Simulation summary

Q: What does DFT-LDA give for Cs₃RbPd₂Te₂Se₂ in P1, #1?
A: The theoretical band gap is 0.72 eV.

Q: What does hybrid DFT (HSE06) give for TiNi₅ in Cmmm, #65 (-3% [001] uniaxial strain)?
A: The theoretical band gap is 0.00 eV.

Task: estimate the GW (G0W0@r2SCAN) result for YBO₂S in Cmc2₁, #36.
Answer: theoretical band gap 5.12 eV

Task: estimate the HISS result for Ga₄AlN₂As₃ in R3m, #160.
Answer: theoretical band gap 0.00 eV

Task: estimate the HISS result for SrSbAsO₆ in P312, #149.
Answer: theoretical band gap 6.07 eV

Q: What does DFT (PBEsol) give for CdAs₂ in I4₁22, #98 (-2.4% [110] uniaxial strain) (remark: doubtful: the gap is so narrow that the bands may be crossed or inverted)?
A: The theoretical band gap is 0.10 eV.
Measurements on unstrained CdAs2 (I4122) find a band gap of 0.99 eV (300 K, optical absorption).

Task: estimate the hybrid DFT (HSE06) result for ordered AlP₀.₄As₀.₆ in I4̄m2, #119.
Answer: theoretical band gap 2.15 eV

Q: What does vdW-DF-C09 give for Ag2CdGeSeTe3 in Cm (+1% uniaxial strain along [100]) (remark: doubtful: the gap is so narrow that the bands may be crossed or inverted)?
A: The theoretical band gap is 0.06 eV.

Task: estimate the HISS result for Pt6SiGe3 in C2/m.
Answer: theoretical band gap 0.00 eV

Task: estimate the HISS result for KRbAuBr₃Cl in Pm, #6.
Answer: theoretical band gap 0.00 eV

Q: What does vdW-DF-C09 give for NbCo₂Si₂ in I4/mmm, #139?
A: The theoretical band gap is 0.00 eV.

Q: What does GW (G0W0@r2SCAN) give for RbAgBr₂ in R3̄m, #166?
A: The theoretical band gap is 4.17 eV.

Task: estimate the BLYP result for ordered Mg₀.₄Zn₀.₆O in R3̄m, #166.
Answer: theoretical band gap 2.34 eV
Experimentally, Mg0.4Zn0.6O (alloy, wurtzite, P63mc) has an optical gap of 4.35 eV (film, 298 K, approximate, excitonic absorption edge, barrier layers, optical transmittance).

Q: What does HISS+SOC give for ordered PbSe₀.₈Te₀.₂ in R3̄m, #166 (+2% biaxial (0001) strain at constant perpendicular cell length)?
A: The theoretical band gap is 0.28 eV.

Task: estimate the HLE16 result for KC₂O₂ in C2/m, #12.
Answer: theoretical band gap 3.14 eV

Task: estimate the PBEsol+DMFT result for TiMoAl2 in Imm2.
Answer: theoretical band gap 0.00 eV

Q: What does DFT-LDA give for HfVS₂Te₂ in P3̄m1, #164?
A: The theoretical band gap is 0.00 eV.

Q: What does SG4 give for Pt₆GaSb in Fm3̄m, #225?
A: The theoretical band gap is 0.00 eV.

Task: estimate the GW (G0W0@HSE06) result for NaAlGeO₄ in I4̄, #82.
Answer: theoretical band gap 7.70 eV

Q: What does mTASK give for Cd₄HgS₄Te in I4̄m2, #119?
A: The theoretical band gap is 1.55 eV.

Q: What does SCAN+rVV10 give for moncheite (PtTe₂)?
A: The theoretical band gap is 0.00 eV.
When PtTe2 (layered 1T, P-3m1) is measured, the band gap is 0.5 eV (monolayer, scanning tunneling spectroscopy).

Task: estimate the hybrid DFT (HSE06) result for BaPdN in P4₂/mmc, #131.
Answer: theoretical band gap 0.00 eV

Task: estimate the DD-RSH-CAM result for TiO2 in C2/m.
Answer: theoretical band gap 5.06 eV
In the lab, TiO2 (phase not stated) shows a band gap of 3.0 eV (298 K).

Q: What does hybrid DFT (HSE06) give for Ca₃ZnAl₃Ga₂ in P6̄2m, #189 (keeping the Ca₃ZnAl₃Sn₂ lattice)?
A: The theoretical band gap is 0.00 eV.

Q: What does LAK give for Nb3MoRu2 in Cmmm (+1.5% biaxial strain in the (001) plane, other dimensions held)?
A: The theoretical band gap is 0.00 eV.

Q: What does DFT (r2SCAN) give for ordered PtSi₀.₇₅Ge₀.₂₅ in Pm, #6 (-3% [001] uniaxial strain)?
A: The theoretical band gap is 0.00 eV.

Task: estimate the DD-r2SCANH+SOC result for K₃Ag₃As₂ in R3̄m, #166.
Answer: theoretical band gap 1.96 eV

Q: What does DD-r2SCANH give for rhombohedral LiNbO₃ in R3c, #161 (-0.5% equibiaxial strain in (112̄0))?
A: The theoretical band gap is 5.83 eV.
As measured, unstrained LiNbO3 (R3c) has an optical gap of 3.85 eV (optical absorption).

Q: What does AM05 give for InGa₂ in I4/mmm, #139?
A: The theoretical band gap is 0.00 eV.

Q: What does hybrid DFT (HSE06) give for Mg₂Y₆Ga₃Si in I4mm, #107 (-0.8% equibiaxial strain in (001))?
A: The theoretical band gap is 0.00 eV.

Q: What does MS0 give for TaNi₆Cd in P4/mmm, #123?
A: The theoretical band gap is 0.00 eV.

Task: estimate the r2SCAN+D3(BJ) result for ordered WS₁.₂Se₀.₈ in Cm, #8.
Answer: theoretical band gap 1.15 eV